DFT results

We ran PBEsol on La2O2Te [I4/mmm] ((001) plane strained biaxially by +3%) and found that its cell parameter a is 4.204 Å, its lattice constant c is 12.63 Å, its density is 6.505 g cm⁻³, its average nearest-neighbor distance is 2.628 Å, its distance from lanthanum to the closest atom in its first coordination shell is 2.385 Å and its longest La–neighbour distance in the first coordination sphere is 2.385 Å. In experiments on unstrained La2O2Te (tetragonal, I4/mmm), a = 4.12, c = 13.1 Å.

When hcp Zn is calculated with PBEsol, the volume per atom is 14 Å³ per atom. Measurements on it find a volume of 15.21 Å³/atom (diffraction).

We ran PBEsol on WTaTi2N2 [P4mm] and found that its mean density of states in a window of roughly ±0.2 eV centred on EF is 0.808 states/eV per atom, its G_VRH is 112.2 GPa, its Hill-averaged Young's modulus is 290.9 GPa, its single-crystal elastic constant C11 is 431.8 GPa, its single-crystal elastic constant C12 is 195.2 GPa and its single-crystal elastic constant C13 is 167.4 GPa.

When NaInO2 [R-3m] (+2.4% biaxial strain in the (0001) plane) is calculated with LDA, the volume per atom is 12 Å³ per atom.

We ran PET-OMat-S (machine-learned potential) on Ti2HfC2N [P-3m1] and found that its volume per atom is 11 Å³ per atom.

We ran r²SCAN on γ-AlTi (at 8 GPa) and found that its electrical resistivity at 300 K is 15 micro-ohm cm. Measurements on AlTi (phase not stated) at ambient pressure find a resistivity of 48.5 μΩ cm (fused sample).

When rock salt LaP (at 2 GPa) is calculated with PBEsol (remark: without LO-TO splitting), the maximum zone-center phonon frequency (no LO-TO splitting) is 177 cm⁻¹.

When zinc blende AlP is calculated with HSE06@PBE, the calculated band-gap energy is 2.3 eV. In experiments on AlP (F-43m), the band gap is 2.45 eV (zincblende, 298 K, indirect).

We ran r²SCAN on Li [Im-3m] (at 2 GPa) and found that its volume per atom is 19 Å³ per atom. Experiment gives Li (Im-3m) at ambient pressure a volume of 21.63 Å³/atom (293 K, diffraction).

When SrAs [P-62m] (at the lattice parameters of SrP) is calculated with PBEsol, the average nearest-neighbor distance is 2.793 Å and the average distance from the As site to its first coordination shell is 2.526 Å.

When AlAg [I4_1/amd] is calculated with PBE, the bulk resistivity × MFP, basal plane is 7.998 10⁻¹⁶ Ω m² and the ρλ along the c-axis is 9.130 10⁻¹⁶ Ω m².

We ran PET-OMat-S (machine-learned potential) on ZrHf2CN2 [P-3m1] and found that its single-crystal elastic constant C44 is 165.1 GPa, its Hill-averaged Poisson ratio is 0.242, its isotropic aggregate VP is 6.287 km/s, its polycrystalline shear wave velocity is 3.668 km/s and its θD^el is 527.2 K.